1. tetragonal Ca$_2$LaMg$_2$Ge$_2$O$_8$(AsO$_4$) (space group I4$_1$/acd, no. 142): PBE0 average volume per atom 12.2 Å3/atom
2. monoclinic Li$_4$Ca$_2$MgSi$_2$N$_6$ (space group C2/m, no. 12): HSEsol average volume per atom 10.4 Å3/atom
3. orthorhombic LiBaPd (space group Pnma, no. 62): r²SCAN average volume per atom 26.2 Å3/atom
4. Hf2TiOs2Pd2 (space group I4/mmm): r²SCAN average volume per atom 16.2 Å3/atom
5. tetragonal ordered CuI$_{0.5}$Br$_{0.5}$ (space group I-42d, no. 122): r2SCAN+rVV10 average volume per atom 24.4 Å3/atom
6. Li2CoO3 (space group C2/m): r2SCAN+U average volume per atom 8.0 Å3/atom
7. orthorhombic CaIrIn$_4$ (space group Pmma, no. 51): r²SCAN average volume per atom 23.2 Å3/atom
8. PbO2 (space group P2/m): r²SCAN average volume per atom 15.9 Å3/atom; vs observed: PbO2 (P42/mnm): volume 13.88 Å³/atom (diffraction)
9. Fe2O3 (space group Imm2): HSE06 average volume per atom 16.1 Å3/atom; vs observed: Fe2O3 (R-3c): volume 10.06 Å³/atom (diffraction)
10. Mg5Bi2Se2 (space group I-42d): r2SCAN+rVV10 average volume per atom 28.4 Å3/atom
11. tetragonal ScPt$_5$Bi$_2$ (space group I4/mmm, no. 139): r²SCAN average volume per atom 21.2 Å3/atom
12. cubic Hf$_4$Pt$_4$InSb$_3$ (space group P-43m, no. 215): r²SCAN average volume per atom 21.5 Å3/atom
13. monoclinic Se$_2$S$_7$ (space group C2, no. 5): r2SCAN+rVV10 average volume per atom 29.8 Å3/atom
14. Mg12Zn3ReTe16 (space group I-43m): r2SCAN+rVV10 average volume per atom 32.3 Å3/atom
15. BS (space group R3m): HSE06+D3 average volume per atom 13.2 Å3/atom
16. CaGa (space group I41/amd): r²SCAN average volume per atom 26.1 Å3/atom